Computed values

rhombohedral YInO₃ [R3c] | HSE06 | theoretical lowest direct bandgap: 4.258 eV
MoRh [R-3m], -1% biaxial strain in the (0001) plane | PET-OMAD-S (machine-learned potential) | volume per atom: 14.1 A^3/atom
orthorhombic TiTaO₄ [Cmmm], -1% biaxial strain in the (100) plane | SevenNet-0 (machine-learned potential) | E_strained − E_unstrained: 3.166 meV atom⁻¹ | mean in-plane stress σ∥ (positive = tensile): -4.527 GPa
Sn3CdO4 [P4mm] | rVV10 | density: 5.941 g/cm3 | mean nearest-neighbour (NN) spacing: 2.250 Å | cell length a: 3.967 Å | mean bond length between the Cd site and its 4 nearest neighbours: 2.217 Å
orthorhombic TaReSi [Ima2], +1.5% biaxial strain in the (100) plane, other dimensions held | r2SCAN | mean nearest-neighbour (NN) spacing: 2.551 Å | smallest first-neighbour distance of rhenium: 2.440 Å
Na2SiMoO6 [R-3] | HSE06 | theoretical lowest direct bandgap: 2.774 eV
rhombohedral Al₆ScInN₈ [R-3m], -1% biaxial strain in the (0001) plane | PET-OMAD-S+D3(BJ) (machine-learned potential) | volume per atom: 8.8 A^3/atom
Sc3Si6N11 [P4bm], on the lattice of Y3Si6N11 | LDA | theoretical band gap Eg: 2.33 eV
trigonal HfTiVN₃ [P3m1] | r2SCAN | volume per atom: 10.0 A^3/atom
ZnSnN2 [P3m1] | revPBE+D3(BJ) | volume per atom: 13.8 A^3/atom
Al2GeSiO7 [Cm] | PBE | electron band mass: 0.45 mₑ
HfGeSi4O12 [C2], at 3 GPa | PBEsol (remark: doubtful) | distance from O to its farthest first-shell neighbor: 1.757 Å
cubic perovskite BaRuO₃ | PBE | incompressibility: 148 GPa
CaPbTi2O6 [Pmm2] | mBJ | hole eff. mass (directional harmonic avg.): 1.628 mₑ
hexagonal HfCrN₂ [P-6m2] | PBEsol | density: 10.91 g/cm3 | mean nearest-neighbour (NN) spacing: 2.106 Å | cell length a: 2.867 Å | lattice parameter c: 5.527 Å | mean bond length between the Cr site and its 6 nearest neighbours: 2.051 Å
cubic InAuPdSb [F-43m] | LDA | density of states within about 0.2 eV of the Fermi energy: 0.756 states/eV per atom | mean magnitude of the group velocity on the Fermi surface: 5.239 10⁵ m/s
trigonal Al₄TeSeS₂ [P3m1] | r2SCAN+rVV10 (remark: doubtful: it includes the strain energy of another functional's geometry) | E_form: -0.78 eV atom⁻¹
tetragonal LiBiSe₂ [P4mm] | PET-OMAD-S+D3(BJ) (machine-learned potential) | E_form: -0.66 eV atom⁻¹
GaSe [Fm-3m] | PBE+D3(BJ) | incompressibility: 67 GPa [measured: GaSe (P-6m2): bulk modulus 28.6 GPa (the Reuss average, which is a lower bound, from measured elastic constants)]
Rb3Na2Br5 [I4/mmm], +1.5% biaxial strain in the (001) plane | PBE | hole eff. mass (directional harmonic avg.): 1.816 mₑ | E_strained − E_unstrained: 1.582 meV atom⁻¹ | mean in-plane stress σ∥ (positive = tensile): 0.428 GPa
cubic NbRuMo₂ [Fm-3m] | PET-OMat-S (machine-learned potential) | min. optical phonon freq. at Γ (imag. as negative): 43.27 cm^-1
monoclinic WMoO₆ [P2₁], -3% biaxial strain in the (001) plane | r2SCAN | cell length a: 3.820 Å | unit cell dimension b: 7.367 Å | lattice parameter c: 7.754 Å | density: 5.719 g/cm3 | mean nearest-neighbour (NN) spacing: 1.778 Å | smallest first-neighbour distance of tungsten: 1.758 Å
trigonal GaAlAs₂ [P3m1], -1.6% biaxial strain in the (0001) plane | PBEsol | E_strained − E_unstrained: 6.234 meV atom⁻¹ | mean in-plane stress σ∥ (positive = tensile): -2.747 GPa
GeSc₂Te₄, two-dimensional (2D) nanosheet | PET-OMat-S (machine-learned potential) | min. optical phonon freq. at Γ (imag. as negative): 35.11 cm^-1